{"compound": "CrZrNbN₃", "space_group": "I4mm", "method": "HSE", "computed band gap [eV]": 0.0}
{"compound": "MgLa₂Zn₃", "space_group": "P4/mmm", "system": "+3% shear strain between [110] and [001]", "method": "r²SCAN", "density of states within about 0.2 eV of the Fermi level [states/eV per atom]": 0.764, "energy relative to the unstrained cell [meV/atom]": 1.928, "shear stress [GPa]": 0.882}
{"compound": "Hf3Ti3Ge2Si", "space_group": "P-62m", "method": "PET-OMat-S (machine-learned potential)", "remark": "without LO-TO splitting", "highest zone-center phonon frequency [cm-1]": 443}
{"compound": "HfSTe", "space_group": "Aem2", "system": "+2.25% shear strain between [001] and [010]", "method": "r2SCAN+D3(BJ)", "remark": "doubtful: the gap is so narrow that the bands may be crossed or inverted", "computed smallest direct gap [eV]": 0.643}
{"compound": "Zr2TaNi4Si4", "space_group": "Imm2", "method": "WC", "density of states within about 0.4 eV of the Fermi level [states/eV per atom]": 0.489}
{"compound": "CrW₃C₂N₂", "space_group": "P3m1", "method": "GGA-PBEsol", "density of states within about 0.2 eV of the Fermi level [states/eV per atom]": 0.338}
{"compound": "Ba₅Sb₂OTe", "space_group": "P4/mmm", "method": "r²SCAN", "bulk modulus [GPa]": 35}
{"compound": "Mg₃Cu₄Sn", "space_group": "I4/mmm", "method": "LDA", "volume [Å³/atom]": 15}
{"compound": "RuCuCo₂Al₄", "space_group": "I4/mmm", "method": "PET-OMat-S (machine-learned potential)", "formation energy [eV/atom]": -0.5}
{"compound": "CsTlCd₂Sb₂", "space_group": "P3̄m1", "method": "MACE-MPA-0 (machine-learned potential)", "formation energy [eV/atom]": -0.2}
{"compound": "MgGeZn4O6", "space_group": "P3", "system": "on the lattice of MgCdZn4O6", "method": "r²SCAN", "remark": "doubtful: a control may not isolate what it is meant to, or may not be quite as described", "hole mass (harmonic mean over directions) [m_e]": 1.877}
{"compound": "Zr8C4O", "space_group": "P-4m2", "method": "SevenNet-0 (machine-learned potential)", "elastic constant C44 [GPa]": 45.37, "Poisson's ratio (Hill average)": 0.323, "longitudinal speed of sound in a polycrystal [km/s]": 6.014, "transverse speed of sound in a polycrystal [km/s]": 3.077, "elastic Debye temperature [K]": 406.7}
{"compound": "PdCdCu₃", "space_group": "C2/c", "method": "r²SCAN", "formation energy [eV/atom]": -0.1}
{"compound": "C₇H₉NO₂S", "space_group": "P1", "method": "r2SCAN+D3(BJ)", "remark": "without LO-TO splitting", "highest zone-center phonon frequency [cm-1]": 3526}
{"compound": "MoGa", "space_group": "R-3m", "method": "PBEsol+DMFT", "largest lasting moment of a d shell in the paramagnet [μB]": 0.138, "largest instantaneous moment of a d shell [μB]": 1.754, "mass enhancement of the quasiparticles": 1.136}
{"compound": "FeCo₂Ir₂ZnGa₂", "space_group": "Imma", "method": "GGA-PBEsol", "volume [Å³/atom]": 12}
{"compound": "Ga2B2As3Sb", "space_group": "P3m1", "method": "GGA-PBEsol", "remark": "without LO-TO splitting", "highest zone-center phonon frequency [cm-1]": 613}
{"compound": "L12 TiCo3", "space_group": "Pm-3m", "method": "GGA-PBEsol", "lattice constant a [Å]": 3.556, "density [g/cm³]": 8.299, "mean distance to the nearest neighbour [Å]": 2.514, "shortest distance from Ti to its first shell of neighbours [Å]": 2.514, "longest distance from Ti to its first shell of neighbours [Å]": 2.514, "expt.": "a = 3.614 Å (cubic)"}
{"compound": "NaHg₂GaS₄", "space_group": "P1", "method": "PET-OMat-S (machine-learned potential)", "bulk modulus [GPa]": 42}
{"compound": "AgAu3Bi4O8", "space_group": "Imm2", "method": "r²SCAN", "mean electron effective mass [m_e]": 0.37}
{"compound": "CsCaSbCl6", "space_group": "P312", "method": "GGA-PBEsol", "bulk modulus [GPa]": 13}
{"compound": "La₂Au₆Si", "space_group": "P3̄m1", "method": "optB88-vdW", "volume [Å³/atom]": 21}
{"compound": "wurtz-stannite Ag₂HgGeS₄", "space_group": "Pmn2₁", "method": "HSE", "density [g/cm³]": 5.489, "mean distance to the nearest neighbour [Å]": 2.344, "lattice constant a [Å]": 7.839, "lattice constant b [Å]": 7.136, "lattice constant c [Å]": 6.675, "mean distance from the Ag site to its 4 nearest neighbours [Å]": 2.567, "expt.": "a = 8.025, b = 6.868, c = 6.596 Å (on the paper's own axes); Ag2HgGeS4 (orthorhombic): density 5.629 g/cm³ (X-ray density)"}
{"compound": "CaMgPd₂Si₂", "space_group": "P3̄m1", "system": "-0.5% uniaxial strain along [11-20]", "method": "r²SCAN", "computed band gap [eV]": 0.0}